Computed values

With DFT-r2SCAN, we obtain for the (001) surface of Zr2Ti4MoN7 [C2/m] (film 13.5 angstroms in thickness) a computed VBM–CBM gap of 0.00 eV.
Calculations on the (100) surface of LaIr2Ge2 [P4/nmm] (film 8.5 angstroms in thickness) with DFT-HSE06 yield a computed VBM–CBM gap of 0.00 eV. Measurements on bulk LaIr2Ge2 (P4/nmm) find a band gap of 0 eV (a metal, no gap).
With SOGGA, we obtain for Sr2In3 [Fdd2] a computed VBM–CBM gap of 0.00 eV.
With DFT-PBEsol, we obtain for Li2AlPt3Pd6 [C2/m] a computed VBM–CBM gap of 0.00 eV.
Calculations on Hf2ZrRhAu2Al3 [Amm2] with DFT-HSE06 yield a computed VBM–CBM gap of 0.00 eV.
Calculations on the (100) surface of IrRh3 [I4/mmm] (film 3.8 angstroms in thickness) with DFT-r2SCAN yield a computed VBM–CBM gap of 0.00 eV.
Calculations on Ca3SnGe5P6 [Cm] with DFT-HSE06 yield a computed VBM–CBM gap of 0.00 eV.
With HSE12s, we obtain for ditungsten trinitride (W2N3) [P6_3/mmc] a computed VBM–CBM gap of 0.00 eV.
With N12-SX, we obtain for Sc3AuO6 [P-1] a computed VBM–CBM gap of 3.76 eV.
Calculations on the (100) surface of Sc2ZrIn [I4/mmm] (film 13.1 angstroms in thickness) with DFT-HSE06 yield a computed VBM–CBM gap of 0.00 eV.
With rVV10, we obtain for a 2D sheet of Co2NiTe6 [P-31m] (2 ML) a computed VBM–CBM gap of 0.00 eV.
Calculations on HfNiSi2 [P4/nmm] with DFT-HSE06 yield a computed VBM–CBM gap of 0.00 eV.